Calculated properties

Calculations on triclinic Sm2Zr3O9 (No. 2) with r2SCAN (remark: without LO-TO splitting) yield a highest Γ-point phonon frequency of 795 1/cm.

With PBE0, we obtain for CsReO4 (Pnma) a calculated energy gap of 7.09 eV.

With r2SCAN, we obtain for monoclinic Sr3Mg2CdZn3Sb6 (No. 10) a calculated density of 5.18 g cm⁻³, a decomposition energy (negative if stable) of 10 meV/atom and a cohesion energy of 2.69 eV per atom.

Calculations on Rb2KTe3 (Pbam) with r2SCAN+rVV10 yield an atomic volume of 37.7 Å^3/atom.

With r2SCAN, we obtain for orthorhombic FeSb2 (No. 58) an atomic volume of 21.1 Å^3/atom. Measurements on it find a volume of 20.32 Å³/atom (diffraction).

Calculations on monoclinic Cu2MnTi2O8 (No. 12) with HSE06, on the structure from r2SCAN+U, of the electrons alone, at long wavelengths yield a RI of 2.305 and a birefringence Δn of 0.284.

Calculations on LiZnGaSi3AsSe (R-3m) with r2SCAN yield an atomic volume of 20.6 Å^3/atom.

Calculations on tetragonal Ag2CdGeTe4 (No. 82) (temperature: 300) with r2SCAN+rVV10 yield a lattice thermal conductivity along [001] at 300 K obtained by solving the BTE with r2SCAN force constants of 0.73 W/m·K.

Calculations on monoclinic Ca3Cr2O8 (No. 15) with PBEsol yield an elastic shear modulus of 37 GPa and an E of 99 GPa.

Calculations on the (110) surface of inverse trirutile Cr2WO6 (P42/mnm) with r2SCAN+U yield an E_vac − E_VBM of 6.78 eV.

Calculations on TmTh2Pt2AgSn3 (P3m1) (carriers: holes) with a thermal average over PBEsol's bands (fitted to HSE06's) yield a hole transport effective mass m*σ from HSE06 bands of 0.436 m_0.

With PBEsol, we obtain for a (112)-oriented surface of tetragonal Cu3Al (No. 139) a surface energy per unit area of 1.55 J/m^2.